Task: estimate the r2SCAN+rVV10 result for MnNb2S4 (space group #5).
Answer: maximum magnetic moment on an individual atom 3.94 μB, magnetisation μ_0M 0.31 T, absolute value of the spin polarization at E_F 52 % and E(lowest non-FM order) − E(FM) 27 meV per magnetic atom

In the lab, H2LiN (I-4) shows a volume of 8.13 Å³/atom (diffraction).
Q: What does PBE give for alpha-H2LiN (space group #82)?
A: The average volume per atom is 8 A^3/atom.

In the lab, As2Te3 (C2/m) shows a volume of 28.47 Å³/atom (diffraction).
Q: What does rev-vdW-DF2 give for As2Te3 (space group #161)?
A: The average volume per atom is 33 A^3/atom.

Q: What does PBE give for BNTi (space group #63)?
A: The formation energy is -1.1 eV/atom.

Task: estimate the r2SCAN+D3 result for F12LaSb3 (space group #160).
Answer: average volume per atom 15 A^3/atom

Task: estimate the r2SCAN+U+rVV10 result for Br9Li7O2V2 (space group #71).
Answer: formation energy -1.8 eV/atom

In the lab, S4TaTl3 (I-43m) shows a band gap of 2.6 eV.
Q: What does HSE06 give for S4TaTl3 (space group #215)?
A: The theoretical energy gap is 4.1 eV.

Q: What does r2SCAN give for GeNa2O4Pd (space group #129) (without spin polarization)?
A: The formation energy is -1.5 eV/atom.

Task: estimate the r2SCAN+U result for PdCrF6 (space group P-1).
Answer: maximum magnetic moment on an individual atom 2.29 μB, magnetisation μ_0M 0.00 T and E(lowest non-FM order) − E(FM) -31 meV per magnetic atom

Task: estimate the r2SCAN+U+rVV10 result for CrK3Mn2O6 (space group #12).
Answer: maximum magnetic moment on an individual atom 3.36 μB, magnetisation μ_0M 0.00 T and E(lowest non-FM order) − E(FM) -26 meV per magnetic atom

Task: estimate the HSE06 result for Br6K2Se (space group #225).
Answer: theoretical energy gap 2.5 eV

Task: estimate the r2SCAN result for KO2V (space group #122).
Answer: formation energy -2.2 eV/atom

Q: What does HSE06 give for HgCdAsBr (space group Pmma)?
A: The theoretical smallest direct gap is 1.99 eV.

In experiments on KAsF6 (R-3), the volume is 14.17 Å³/atom (291 K, diffraction).
Task: estimate the PBEsol result for rhombohedral KAsF6 (space group R-3) (compare: mixture).
Answer: GGA-PBEsol atomic volume 14.56 A^3/atom and PBEsol formation energy -2.459 eV/atom

Q: What does r2SCAN+rVV10 give for Cs2RhCl4F2 (space group I4/mmm) (remark: the magnetic order is undecided)?
A: The net magnetization is 0.1 μB/atom.

When Cl4FeNa (P212121) is measured, the volume is 26.45 Å³/atom (diffraction).
Task: estimate the r2SCAN+U result for Cl4FeNa (space group #19).
Answer: average volume per atom 26 A^3/atom